DFT results

Ti5Ga4 (P6_3/mcm), V_Ga⁰ (8-fold site), 36-atom cell / r2SCAN+SOC (remark: doubtful: the average over energy may be far from the value at the Fermi level itself, and can even change the other way) / density of states within about 0.4 eV of the Fermi energy 0.990 states/eV per atom
NaLiCl2 (P4/mmm) / LDA / mean atomic volume 18 Å^3/atom
hafnium titanate (Pmma), (100) surface plane, 7.8 Å film / PET-OMat-S+D3(BJ) (machine-learned potential) / surface formation energy 1.0 J/m2
3R-tungsten(IV) sulfide, isolated sheet, 4 layers / HSE06@PBE (remark: doubtful) / IP 5.1 eV; vs experiment: WS2 (R3m): ionisation energy 5.74 eV (film, 1 layer)
CuAl6 (C2/m), (100) surface plane, 16.8 Å film / GGA-PBEsol / density of states within about 0.2 eV of the Fermi energy 0.412 states/eV per atom
layered LiTiO2 (R-3m), N substituting for O, 1 in 14 / GGA-PBEsol / a 2.892 Å / c 14.77 Å / ⟨d⟩ from the doped site to its 6 NNs 2.038 Å / change in average atomic volume 0.796 %
BaPbSSe (R3m) / GGA-PBEsol / harmonic average of the effective mass of holes over crystal directions 0.428 mₑ
γ-silver monoiodide / GFN1-xTB (tight binding) / mean atomic volume 36 Å^3/atom; vs experiment: volume 34.31 Å³/atom (diffraction)
bismuth sulphide (R-3m), isolated sheet, 3 layers / LDA / IP 6.3 eV
Mg2ZnO3, (10-10) surface slab, about 10 Å thick ({211} on the underlying cubic axes) / PBE+D3 / IP 4.1 eV
W2GeSi3 (Amm2), (010) surface plane, 4.6 Å film / rSCAN (remark: doubtful) / density of states within about 0.2 eV of the Fermi energy 0.700 states/eV per atom
RuCoNi (P3m1) / GGA-PBE / density of states within about 0.4 eV of the Fermi energy 1.504 states/eV per atom / near-E_F spin polarization -19.19 % / maximum spin magnetic moment on a single atom 1.510 μB
MgFeF4 (Cmmm), (010) surface plane, 13.7 Å film / GGA-PBEsol / WF 4.6 eV
Ga5Al3N3Sb3As2 (P3m1) / SevenNet-0 (machine-learned potential) / formation enthalpy -0.1 eV per atom
Ti2SiGe (Pmmm), Al_Si, 25% Al / GGA-PBE / a 3.749 Å / lattice constant b 3.818 Å / c 4.344 Å / ⟨d⟩ from the doped site to its 12 NNs 2.810 Å / change in average atomic volume 0.601 %
MnZnS2, (110) surface slab, about 7 Å thick ({100} on the underlying cubic axes) / HSE / net spin moment 1.2 Bohr magnetons per atom
AgPbSn (Fmmm) / MACE-MPA-0 (machine-learned potential) / mean atomic volume 26 Å^3/atom
CdZnO2 (P3m1), La_Cd, 1 in 9 / GGA-PBE / substitution energy E_sub -4.9 eV
PdNiGeSi (Pmn2_1), (100) surface plane, 10.0 Å film / r²SCAN (remark: doubtful: it includes the strain energy of another functional's geometry) / surface formation energy 1.4 J/m2
GeSi2 (P3m1), As_Si (next to 3 Ge and 1 Si), 1 in 16 / GGA-PBE / substitution energy E_sub 0.4 eV
zirconium chloride (P2/c) / MACE-MPA-0+D3(BJ) (machine-learned potential) / formation enthalpy -2.0 eV per atom; vs experiment: formation enthalpy -234.17 kcal/mol (298 K, chlorination calorimetry)
AlSb (P3m1), neutral Sb vacancy, under -0.75% of biaxial strain in the (0001) plane, 36-atom cell / GGA-PBEsol (remark: doubtful) / net spin magnetisation per cell 0.247 μB / maximum spin magnetic moment on a single atom 0.011 μB
ScZnAlO4 (R3m), (11-20) surface plane, 8.0 Å film / GGA-PBE (remark: doubtful: it includes the strain energy of another functional's geometry) / surface formation energy 1.2 J/m2
Nb2AsN (Pc) / r²SCAN / density of states within about 0.4 eV of the Fermi energy 0.318 states/eV per atom / mixing enthalpy with respect to I41md NbN and I41md NbAs 393.5 meV/atom